Calculated properties

Formula, Symmetry, System, Method, Remark, V/N [Å^3/atom], experiment
cubic silicon nitride, -, -, DFT (PBE), -, 8.4, "Si3N4 (P63/m): volume 10.39 Å³/atom (200 K, diffraction)"
boron phosphide, Fmm2, -, rev-vdW-DF2, -, 16.4, BP (F-43m): volume 11.68 Å³/atom (diffraction)
Cd2MgSSe2, Imm2, -, DFT (PBE), -, 27.4, -
Zr2TaBa3O9, P4/mmm, -, DFT (PBE), -, 14.8, -
Li4Cl3Br, C2/m, -, PET-OMat-S+D3(BJ) (machine-learned potential), -, 16.8, -
ZnMg3S2Se2, I4/mmm, +0.75% axial strain in the [100] direction, MACE-MPA-0 (machine-learned potential), -, 19.1, -
Al3BN4, P-43m, -, SevenNet-l3i5 (machine-learned potential), -, 9.4, -
B2NAs, P-4m2, -0.5% uniaxial strain along [001], WC, -, 9.5, -
SnSi2O6, C2, -2% axial strain in the [001] direction, rigid-ion Morse (force field), -, 14.6, -
Ni5Si3, Cmmm, -, DFT (PBEsol), -, 10.7, -
BiAgO2, R-3m, +0.5% equibiaxial strain in (0001), PET-MAD-S 1.6+D3(BJ) (machine-learned potential), -, 18.3, -
SnC3, P-4m2, -, SCAN, -, 10.3, -
Ti3Pt3Ni2, Ibam, -, DFT (PBE), -, 14.5, -
SnTiSr2O6, P4/mmm, -, PET-OMAD-S (machine-learned potential), -, 12.6, -
TaNbMoSi6, P2221, P2221 order with 100% unlike pairs, PET-OMat-S (machine-learned potential), -, 14.3, -
InAuI4, C2/m, under an applied pressure of 3 GPa, MACE-MPA-0+D3(BJ) (machine-learned potential), -, 30.3, -
SbTiNbO6, P-1, -0.5% equibiaxial strain in (001), PET-MAD-S 1.6 (machine-learned potential), -, 12.2, -
Ti3HfN4, R-3m, -1% axial strain in the [0001] direction, DFT (PBEsol), -, 9.8, -
PdCo2Fe3, P4/mmm, -, DFT (PBEsol), -, 11.8, -
SnZrBa2O6, P4/mmm, under an applied pressure of 3 GPa, DFT (PBE), -, 14.6, -
Sn2Cu2AgPd3, Pm, -, DFT (r2SCAN), -, 15.9, -
RuFe, P4/mmm, -, DFT (PBE), doubtful, 12.2, -
KRbBrI, P4/mmm, +2.4% equibiaxial strain in (001), DFT (PBE), -, 47.1, -
vanadium monoselenide, Cmcm, -, MACE-MPA-0 (machine-learned potential), doubtful: it relaxed to a cell whose proportions differ from the given one's by over 8%, 17.9, VSe (P63/mmc): volume 16.59 Å³/atom (diffraction)